DFT results

crystal & symmetry & case & experiment & theory & result \\
\hline
Ta$_3$WTe$_8$ & P$\bar{6}$m2, hexagonal & - & - & r2SCAN+rVV10 & volume per atom 27.2 A^3/atom \\
ZnCdPb$_2$O$_2$S$_2$ & P3m1, trigonal & - & - & rVV10 & m$_e$* 0.35 mₑ \\
Cr$_2$CaS$_4$ & P2/m, monoclinic & moments aligned ↑↑↓ & - & AM05 & magnetic moment per atom 0.29 Bohr magnetons per atom \\
Sn$_2$Pb$_2$HgTe$_5$ & R3m, rhombohedral & - & - & TM & volume per atom 31.3 A^3/atom \\
Pt$_4$ZrHfSc$_2$La$_2$ & C222, orthorhombic & - & - & HSEsol+SOC & volume per atom 22.4 A^3/atom \\
Ba$_2$AgKSb$_2$ & P$\bar{6}$m2, hexagonal & - & - & SevenNet-l3i5 (machine-learned potential) & lowest zone-center optical phonon frequency (negative if imaginary) -33.25 cm^-1 \\
ReTa$_2$S$_4$Se$_2$ & P3m1, trigonal & - & - & GGA-PBEsol & magnetic moment per atom 0.04 Bohr magnetons per atom \\
Hg$_6$S$_3$Se$_2$Te & R3m, rhombohedral & - & - & MACE-MPA-0 (machine-learned potential) & volume per atom 30.1 A^3/atom \\
Ni$_4$Ru$_5$Nb$_3$ & Pmmm, orthorhombic & - & - & r²SCAN & volume per atom 13.4 A^3/atom \\
Ni7AlGe2 & I4/mmm & +0.75% biaxial strain in the (001) plane & - & GGA-PBEsol & electronic density of states near the Fermi level (within about 0.2 eV) 0.428 states/eV per atom; E(ε) − E(0) 0.603 meV atom⁻¹; mean in-plane stress σ$_∥$ (positive = tensile) 1.141 GPa \\
CdPt$_2$Sc & P4/mmm, tetragonal & - & - & GGA-PBEsol & volume per atom 17.0 A^3/atom \\
TiSe$_2$ & Pa$\bar{3}$, cubic & - & TiSe2 (P-3m1): volume = 21.80 Å³/atom (diffraction) & LDA & volume per atom 20.2 A^3/atom \\
Pb$_5$Co$_2$ & R$\bar{3}$m, rhombohedral & keeping the Pt$_2$Pb$_5$ lattice & - & HSE06 & electronic density of states near the Fermi level (within about 0.2 eV) 0.476 states/eV per atom \\
AlLu$_3$O$_6$ & Cmc2$_1$, orthorhombic & biaxial ε$_∥$ = +3.6%, (100) plane & - & HSE06 & longest Lu–X distance (X = first-shell neighbor) 2.580 Å; strain perpendicular to the (100) plane -1.781 % \\
MoTiCN & R3m, rhombohedral & - & - & GGA-PBEsol & electronic density of states near the Fermi level (within about 0.2 eV) 0.384 states/eV per atom; mean carrier speed at the Fermi energy 5.389 10⁵ m/s \\
Al$_3$Mo$_3$NbTi & Pmm2, orthorhombic & strained +4.5% in shear between [100] and [001] & - & rSCAN & electronic density of states near the Fermi level (within about 0.2 eV) 0.629 states/eV per atom \\
TiLi$_2$Ag$_2$S$_4$ & Cm, monoclinic & - & - & PET-OMat-S (machine-learned potential) & isotropic aggregate V$_S$ 2.062 km/s; Debye temperature derived from elastic moduli 246.4 K \\
La2Cu2CSi2 & C2/m & - & - & r²SCAN & volume per atom 18.1 A^3/atom \\
Fe4Co2PtNi3 & Amm2 & - & - & PET-OMat-S (machine-learned potential) & volume per atom 11.7 A^3/atom \\
Sc5Co4Ga & P4/mmm & +1.6% uniaxial strain along [100] & - & PBEsol+DMFT & computed VBM–CBM gap 0.00 eV \\
Gd3AlO & P-4m2 & at 3 GPa & - & SevenNet-0 (machine-learned potential) & volume per atom 21.4 A^3/atom \\
Sn$_2$Ag$_3$ & C2/m, monoclinic & - & - & HSE06 & ΔH$_f$ 0.12 eV atom⁻¹ \\
Ga$_2$AlZn$_3$Hf & C2/c, monoclinic & - & - & PET-MAD-S 1.6 (machine-learned potential) & bulk modulus 86 GPa \\
CAtN & R3m, rhombohedral & - & - & HSE06+D3 & volume per atom 29.4 A^3/atom \\
Ru$_3$SrBa$_2$O$_9$ & R$\bar{3}$m, rhombohedral & - & - & OFR2 & electronic density of states near the Fermi level (within about 0.4 eV) 0.604 states/eV per atom \\
NbOBrI$_2$ & C2/m, monoclinic & biaxial ε$_∥$ = -0.5%, (010) plane & - & rev-vdW-DF2 & m$_e$* 2.32 mₑ \\
KScTe2 & R-3m & - & - & PET-OMat-S (machine-learned potential) & polycrystalline shear modulus in the Voigt-Reuss-Hill approximation 17.14 GPa; polycrystalline Young's modulus (Hill) 43.13 GPa; elastic modulus C$_{11}$ 56.59 GPa; elastic modulus C$_{12}$ 15.31 GPa; elastic modulus C$_{13}$ 18.67 GPa; elastic modulus C$_{33}$ 48.94 GPa \\
Ga$_6$InSb$_7$ & R3m, rhombohedral & - & - & PET-OMat-S (machine-learned potential) & elastic modulus C$_{44}$ 23.50 GPa; Poisson's ratio ν$_H$ in the Hill approximation 0.244; Vickers hardness predicted by an empirical model 3.910 GPa; aggregate compressional wave velocity V$_P$ 3.796 km/s; isotropic aggregate V$_S$ 2.208 km/s; Debye temperature derived from elastic moduli 232.3 K \\
GaZnNi$_4$N$_2$ & P$\bar{6}$m2, hexagonal & - & - & vdW-DF-cx & electronic density of states near the Fermi level (within about 0.2 eV) 0.756 states/eV per atom \\
Lu$_2$O$_3$ & Cmcm, orthorhombic & biaxial ε$_∥$ = -3%, (010) plane & unstrained Lu2O3 (I213): volume = 13.94 Å³/atom (diffraction) & GGA-PBEsol & volume per atom 12.0 A^3/atom \\
Ti3Ni2Cu & P-3m1 & - & - & WC & electronic density of states near the Fermi level (within about 0.2 eV) 1.307 states/eV per atom \\
V11Co & Immm & - & - & PET-OMat-S (machine-learned potential) & lowest zone-center optical phonon frequency (negative if imaginary) 137.9 cm^-1 \\